crystal  space group  case  functional  remark  result  experimental value
CaInSeS  R3m  -  PET-MAD-S 1.6 (machine-learned potential)  -  C44 34.70 GPa; ν (Hill average) 0.263; longitudinal sound velocity vl (polycrystalline) 4.356 km s⁻¹; vt (polycrystal) 2.472 km s⁻¹; elastic Debye temperature θD 280.9 K  -
K2InGaH4  Amm2  -  PBEsol  -  lowest zone-center optical phonon frequency (negative if imaginary) 73.99 cm-1  -
SbAsS3  Pmn21  -  LDA  -  theoretical VBM–CBM gap 1.04 eV  SbAsS3 (amorphous): optical gap 1.93 eV (film, 298 K, indirect allowed Tauc fit, as-prepared, optical transmission)
CsNa2TaS4  I-42m  -  r2SCAN  doubtful  harmonic mean of the directional hole effective masses 2.191 m0  -
Ba2Sb  I4/mmm  -  SevenNet-l3i5 (machine-learned potential)  -  highest zone-center phonon frequency of the computed cell 98.87 cm-1  -
Nb2CoNi3Si4  C222  -  PBEsol  -  density of states within about 0.4 eV of the Fermi energy 0.588 states/eV per atom; spin polarisation in the vicinity of the Fermi level -0.13 %; G_VRH 94.32 GPa; isotropic Young's modulus in the Voigt–Reuss–Hill (VRH) scheme 246.3 GPa; highest zone-center phonon frequency of the computed cell 550.3 cm-1; highest spin magnetic moment among all atomic sites 0.459 μ_B  -
Ti3C  Immm  -  PBEsol  -  density of states within about 0.2 eV of the Fermi energy 0.949 states/eV per atom; average Fermi velocity 2.259 10⁵ m/s  -
BeHgZn2S4  R3m  ε_[1-100] = +1.5%, uniaxial  PBEsol  -  E_strain 1.028 meV atom⁻¹; axial stress under uniaxial loading (tensile positive) 1.143 GPa  -
ZrTiZn2Si4  P4mm  on the lattice of ZrTiCu2Si4  PBEsol  -  density of states within about 0.2 eV of the Fermi energy 0.319 states/eV per atom  -
Y4ZnAl3  P4/mmm  -  PBEsol  -  lowest zone-center optical phonon frequency (negative if imaginary) 59.42 cm-1; phonon-limited basal-plane resistivity at 300 K 24.47 μΩ·cm; c-axis resistivity due to electron-phonon scattering at 300 K 26.25 μΩ·cm; total EPC strength λ 0.227; electron mean free path (EMFP) at 300 K 8.952 nm  -
La2AgNiSb2  P-6m2  -  PET-OMat-S (machine-learned potential)  without LO-TO splitting  maximum zone-center phonon frequency (no LO-TO splitting) 201 cm-1  -
ordered Si2.5Ge1.5C  R3m  at 2 GPa  r²SCAN+SOC  -  average volume per atom 16.3 A^3/atom  -
chalcopyrite CuAlS2  -  (110) plane strained biaxially by -1.5%  HSE06  -  lattice strain perpendicular to the (110) planes 1.214 %  -
4Hb-TaS2  -  -  r²SCAN+D3(BJ)  -  D_calc 7.073 g cm⁻³; average nearest-neighbour interatomic distance 2.464 Å; lattice parameter a 3.341 Å; unit cell dimension c 23.81 Å; Ta-site bond length averaged over the 6 nearest neighbours 2.464 Å  a = 3.332, c = 23.62 Å (4Hb); TaS2 (2s, P63/mmc): density 6.93 g/cm³ (x-ray)
delafossite YCuO2  R-3m  +2% biaxial strain in the (11-20) plane, other dimensions held  r2SCAN  -  theoretical VBM–CBM gap 2.82 eV  unstrained YCuO2 (phase not stated): optical gap 3.5 eV
BaS2  Immm  -  PBEsol+D3(BJ)  -  average volume per atom 28.1 A^3/atom  BaS2 (C2/c): volume 29.04 Å³/atom (diffraction)